First-principles data

Task: estimate the LDA result for Ba3SrN2Br2 (Pm) (remark: doubtful: it includes the strain energy of another functional's geometry).
Answer: E$_f$ -1.52 eV atom⁻¹

Q: What does r2SCAN give for alpha-Ca (+1% (111) biaxial strain)?
A: The volume is 43.8 Å³ per atom.
Measurements on unstrained Ca (Fm-3m) find a volume of 43.93 Å³/atom (298 K, diffraction).